DFT results

crystal  space group  system  lab value  functional  remark  result
Ba3NAs  Pm-3m  Te substituting for As, 25% Te  -  AM05  -  computed HOMO-LUMO gap 0.000 eV
ordered GaSe0.625S0.375  Cm  ultrathin sheet, 1 layer  -  PET-OMAD-S (machine-learned potential)  doubtful: it includes the strain energy of another functional's geometry  heat of formation -0.58 eV atom⁻¹
cubic ZrC  -  (001) surface plane, 14.0 Å film  ZrC (Fm-3m): work function = 3.8 eV  r²SCAN  -  WF 4.06 eV
MoHfSi  Pnma  (010) surface plane, 6.9 Å film  -  GGA-PBEsol  -  surface formation energy 2.83 J/m^2
NiCoGeSi  P4mm  (110) surface plane, 6.6 Å film  -  GGA-PBE  -  WF 4.66 eV
Zr2LuLaO7  Imma  -  -  r2SCAN+rVV10  -  bulk modulus B 179 GPa
Al2Si2O7  C2/c  (001) surface plane, 4.4 Å film  -  r²SCAN  -  surface formation energy 1.65 J/m^2
1T-TiSe2  P-3m1  -  band gap = 0.08 eV (1T, normal state (1x1x1), 300 K, ARPES)  vdW-DF  -  computed bandgap energy 0.00 eV
BiSbSeTe2  C2/m  sheet, 1 layer  -  PBE+D3(BJ)  -  mean NN distance 2.982 Å; thickness between the outermost atoms 7.200 Å; a-axis lattice constant 4.211 Å; lattice constant b 7.306 Å
η2-CuAl  C2/m  -  -  LDA  -  near-Fermi-level density of states (DOS, window half-width ≈ 0.4 eV) 0.207 states/eV per atom
AgCa  Cmcm  (001) surface plane, 7.0 Å film  -  WC  -  near-Fermi-level density of states (DOS, window half-width ≈ 0.2 eV) 0.556 states/eV per atom
Mg4ZnO5  R-3m  Ag substituting for Mg (site 2 of 2), 1 in 16  -  GGA-PBEsol  -  net spin magnetisation per cell 1 Bohr magnetons; maximum spin magnetic moment on a single atom 0.400 Bohr magnetons
ordered Sc0.75Al0.25N  P-43m  -  -  GGA-PBE  -  cell volume per atom 13.6 Å³/atom
BiSb3Se2Te4  -  ultrathin sheet  -  GGA-PBEsol  doubtful  harmonic average of the effective mass of holes over crystal directions 0.836 m_0
BiScSb2Te6  -  Pb at the Sb position (site 1 of 2) in a sheet, 1 in 4  -  HSE06  doubtful  WF 5.34 eV
Li2Ga  Cmcm  -  -  r²SCAN  -  near-Fermi-level density of states (DOS, window half-width ≈ 0.4 eV) 0.231 states/eV per atom
zinc-blende GaSb  F-43m  -  formation enthalpy = -44 kJ/mol, or -0.228 eV/atom (zincblende, 298 K)  PBE+D3(BJ)  doubtful: it includes the strain energy of another functional's geometry  heat of formation -0.11 eV atom⁻¹
CdZn3S3Se  Amm2  -  -  PBE+D3  -  electron effective mass 0.14 m_0
TiZr2HfO8  I-4  neutral Zr vacancy (4-fold site), 24-atom cell, from the pure elements  -  GGA-PBEsol  doubtful: it includes the strain energy of another functional's geometry  E_f 13.66 eV
Sc2GaInO6  Cm  -  -  GGA-PBEsol  -  average electronic part of the relative permittivity 4.604; polarization-averaged long-wavelength refractive index 2.146
TiLi2O3  C2/c  (010) surface plane, 8.6 Å film  -  GGA-PBEsol  -  ionization potential (IP) 6.46 eV
AlGa2P3  P3m1  (11-20) surface plane, 3.9 Å film  -  GGA-PBE  -  ionization potential (IP) 5.74 eV
In2GaAl2P5  Cm  (010) surface, 6.0 Å film  -  r²SCAN  -  electron affinity χ 4.86 eV
Al4GaN5  R3m  neutral Al vacancy (site 2 of 4), 40-atom cell, from the pure elements  -  GGA-PBEsol  -  E_f 9.21 eV
TiCuAl2  Imm2  -  -  GGA-PBE  -  computed bandgap energy 0.00 eV
NaBeAs  P63/mmc  (11-20) surface, 7.6 Å film  -  r²SCAN  -  ionization potential (IP) 4.76 eV
As2Se3  C2/m  neutral Se vacancy (site 2 of 3), 30-atom cell, As-rich  -  PBE+D3(BJ)  -  E_f 1.17 eV
quaternary Heusler CoFeRuSi  -  (110) surface plane, 6.0 Å film  -  LDA  -  mean NN distance 2.398 Å; film thickness (nucleus to nucleus) 4.131 Å; closest atom–atom distance 2.337 Å
Cu5Pt  P-3m1  (10-10) surface plane, 9.1 Å film  -  SevenNet-l3i5 (machine-learned potential)  -  surface formation energy 1.57 J/m^2
Ga3PAsSb  P3m1  -  -  GGA-PBEsol  doubtful  elastic constant C44 34.11 GPa; Poisson's ratio (Voigt–Reuss–Hill average) 0.263; Vickers hardness (empirical model) 5.548 GPa; longitudinal wave velocity of the polycrystalline aggregate 4.731 km s⁻¹; speed of sound (shear waves, polycrystal) 2.683 km s⁻¹; θD from the mean sound velocity 309.2 K
TiSiC2  P3m1  (11-20) surface, 6.4 Å film  -  r²SCAN  -  surface formation energy 2.13 J/m^2
ordered Hf0.5Ti0.5Si  Pmc21  (010) surface plane, 5.1 Å film  -  RPBE  doubtful: it includes the strain energy of another functional's geometry  surface formation energy 2.22 J/m^2